DFT results

We ran HSE06 hybrid DFT on Zn2STe (space group P3m1, #156) and found that its calculated energy gap is 1.32 eV. Experiment gives ZnS0.5Te0.5 (alloy) a band gap of 2.36 eV.
We ran HSE06 hybrid DFT on CuZn2ScSe4 (space group I-42m, #121) and found that its calculated energy gap is 2.45 eV.
When NaGaS2 (space group P-6m2, #187) is calculated with r2SCAN+rVV10, the calculated energy gap is 0.00 eV.
We ran DFT (PBE) on Y2Se2Te (space group I-4m2, #119) (under an applied pressure of 6 GPa) and found that its calculated energy gap is 0.18 eV.
When WSeS (space group P-6m2, #187) is calculated with DFT (PBE), the calculated energy gap is 0.55 eV. When WSeS (P3m1) is measured, the optical gap is 1.84 eV (film, 1 layer, photoluminescence band centre).
We ran HSE06@PBE on CdGeO3 (space group R-3c, #167) (-1% equibiaxial strain in (0001)) and found that its calculated energy gap is 2.85 eV.
We ran AM05 on Hf4AlSiC2 (space group Pm, #6) (under an applied pressure of 20 GPa) and found that its calculated energy gap is 0.00 eV.
When Zn3S2Se (space group P3m1, #156) ((11-20) biaxial strain, ε_∥ = +2.4%, ε_⊥ = 0) is calculated with GLLB-SC, the calculated energy gap is 2.18 eV.
When InGaO3 (space group C2/m, #12) is calculated with rSCAN, the calculated energy gap is 2.10 eV. Experimentally, InGaO3 (C2/m) has a band gap of 3.3 eV (β-Ga2O3 type, approximate).
We ran HSE06@PBE on MgZnGe2O6 (space group R3) (+1% biaxial strain in the (0001) plane) and found that its calculated energy gap is 4.68 eV.
When MgZnO2 (space group P3m1, #156) ((0001) biaxial strain, ε_∥ = +1.5%, ε_⊥ = 0) is calculated with HSE06@PBE, the calculated energy gap is 3.61 eV. As measured, MgZnO2 (alloy, P63mc) has a band gap of 4.5 eV (film).
When sperrylite (PtAs2) is calculated with HSE06 hybrid DFT, the calculated energy gap is 0.71 eV. As measured, it has a band gap of 0.55 eV.
When TiTaNbN3 (space group C2/c, #15) is calculated with DFT-LDA, the calculated energy gap is 0.00 eV.
We ran HSE06 hybrid DFT on LaBiFe2O6 (space group R3) and found that its calculated energy gap is 3.25 eV. As measured, LaBiFe2O6 (orthorhombic perovskite, Pnma) has a band gap of 2.17 eV (ceramic, UV-Vis-NIR diffuse reflectance).
We ran DFT (PBEsol) on CuTlO2 (space group R-3m, #166) (under an applied pressure of 6 GPa) and found that its calculated energy gap is 0.00 eV.
We ran GW (G₀W₀@PBE) on GeSi2 (space group P-3m1, #164) ((0001) biaxial strain, ε_∥ = +3.6%, ε_⊥ = 0) and found that its calculated energy gap is 0.77 eV.
When B6N5P (space group P-62m, #189) (under an applied pressure of 1.5 GPa) is calculated with HSE06@PBE, the calculated energy gap is 1.64 eV.
When Ge2Bi2SeTe4 (space group Cm, #8) (+2% equibiaxial strain in (001)) is calculated with HSE06@PBE (remark: doubtful: the k-points may have missed a band edge, or a crossing of bands), the calculated energy gap is 0.49 eV.
We ran BLYP on SnGeSb2Te5 (space group Cm, #8) (-1% equibiaxial strain in (010)) (remark: doubtful: so small a gap may close between the k-points) and found that its calculated energy gap is 0.02 eV.
When Cd2TiO4 (space group Pbam, #55) is calculated with HSE06 hybrid DFT, the calculated energy gap is 2.93 eV.
We ran r2SCAN meta-GGA on Si3As3N (space group P6_3/m, #176) (-1.5% equibiaxial strain in (0001)) and found that its calculated energy gap is 0.39 eV.
When FeTeS (space group Pmn2_1, #31) is calculated with GW (G₀W₀@PBE), the calculated energy gap is 0.71 eV.
When Zn2As2O7 (space group C2/m) is calculated with r2SCAN meta-GGA, the calculated energy gap is 2.68 eV.
We ran DFT (PBE) on Ge3Si3N8 (space group P-6, #174) (-1% equibiaxial strain in (0001)) and found that its calculated energy gap is 3.12 eV.